Calculated properties

| Compound | Symmetry | Case | Method | Remark | Result | observed |
|---|---|---|---|---|---|---|
| orthorhombic ordered Mg0.5Hg0.5S | Pmc21 | neutral Mg vacancy, 32-site supercell | BEEF-vdW | doubtful: the moment doesn't fit the electron count, so bands are partly filled on this k-mesh | cell spin magnetic moment 1.885 μB; maximum local spin moment 0.186 μB | - |
| trigonal GeS | P3m1 | isolated sheet, 2-layer stack | HSE | - | calculated minimum direct band gap 2.522 eV | bulk GeS (Pnma): smallest direct gap = 1.6 eV (single crystal, room-temperature absorption) |
| trigonal NaCrSe2 | P-3m1 | neutral native Se interstitial, 36-site supercell | DD-RSH-CAM | - | calculated largest gap near E_F 1.637 eV; calculated E_LUMO − E_HOMO 1.637 eV; cell spin magnetic moment 27 μB; maximum local spin moment 3.213 μB | - |
| monoclinic La3Y3P2As4 | C2 | - | PET-OMat-S (machine-learned potential) | - | B_0 70 GPa | - |
| orthorhombic PbO2 | Pnma | Al atom occupying a Pb lattice site, 1/8 substitution | GGA-PBEsol | - | density of states within about 0.4 eV of the Fermi energy 0.619 states/eV per atom | - |
| monoclinic TaNbN | P21/m | - | PET-OMAD-S (machine-learned potential) | - | lowest optical phonon frequency at Γ (imaginary shown as negative) 94.98 1/cm | - |
| monoclinic Al2Si2O7 | P21/c | (010)-oriented surface, d_slab = 4.7 Å | HSE | - | electron affinity χ 2.87 eV | - |
| KAcCl4 | P4/mmm | neutral Cl vacancy, 24-atom cell | HSE | - | calculated largest gap near E_F 4.388 eV; calculated E_LUMO − E_HOMO 1.078 eV; cell spin magnetic moment 1 μB; maximum local spin moment 0.078 μB | - |
| hexagonal Os2B3 | P63/mmc | (10-10)-oriented surface, d_slab = 5.1 Å | DFT-LDA | doubtful: it includes the strain energy of another functional's geometry | surface energy per unit area 3.04 J/m² | - |
| β-HgS | F-43m | Rh atom occupying a Hg lattice site, 1/16 substitution | DFT-LDA | doubtful: the moment doesn't fit the electron count, so bands are partly filled on this k-mesh | cell spin magnetic moment 2.028 μB; maximum local spin moment 1.155 μB | - |
| trigonal ordered Sc0.375In0.375Al0.25N | P3m1 | Co atom occupying an Al lattice site (site 2 of 2), 1/4 substitution | HSE | doubtful | calculated largest gap near E_F 2.405 eV | - |
| NiAuSn6 | C2/m | (100) surface, 9.4 Å film | GGA-PBEsol | - | work function φ 4.24 eV | - |
| cubic CrCo3 | Pm-3m | - | GGA-PBEsol | - | atomic volume 10.2 A^3/atom | - |
| tetragonal ScTiPd2 | P4/mmm | (110)-oriented surface, d_slab = 8.9 Å | GGA-PBEsol | - | work function φ 3.79 eV | - |
| cubic Li2PtH6 | Fm-3m | Ga atom occupying a Pt lattice site, 1/8 substitution | GGA-PBEsol | - | cell spin magnetic moment 1 μB; maximum local spin moment 0.101 μB | - |
| tetragonal In4Ga3Sb7 | I-4m2 | Ge atom occupying a Ga lattice site (site 2 of 2), 1/6 substitution | HSE | doubtful: it includes the strain energy of another functional's geometry | substitution energy E_sub 1.22 eV | - |